First-principles data

Be$_2$BPN$_4$ [Pc], (230) facet
functional: r2SCAN
surface energy γ: 1.68 J m-2

ThGa$_2$ [P6/mmm], nonmagnetic calculation
functional: r2SCAN+rVV10
volume per atom: 21.9 Å^3/atom
experimental value: ThGa2 (P6/mmm): volume = 22.17 Å³/atom (diffraction)

Ti$_8$Ge$_{16}$O$_{47}$Se [P1], (110) facet
functional: r2SCAN
surface energy γ: 0.64 J m-2

Ta$_4$HgSe$_2$ [I4/mmm]
functional: r2SCAN+rVV10
ρ: 12.74 g/cm^3
energy relative to competing phases: 7 meV atom⁻¹
atomization energy per atom: 6.09 eV/atom
DOS at the Fermi level: 0.57 per eV per atom

Ir$_{16}$Al$_{16}$H [I4/mmm], nonmagnetic calculation
functional: r2SCAN
volume per atom: 13.2 Å^3/atom

La$_6$Ce$_3$N$_{10}$ [C2/m]
functional: r2SCAN
modulus of rigidity (G): 50 GPa
modulus of elasticity in tension: 132 GPa

Cu$_{11}$Au$_7$Si$_2$ [C2], (001) facet
functional: BEEF-vdW, on RPBE's structures
adsorption energy ΔE_H calculated with the BEEF-vdW functional: 0.15 eV
adsorption energy ΔE_O calculated with the BEEF-vdW functional: 0.16 eV
BEEF-vdW adsorption energy of H relative to that of O: -0.01 eV

LaPrSn$_6$ [P4/mmm]
functional: r2SCAN
bulk modulus: 60 GPa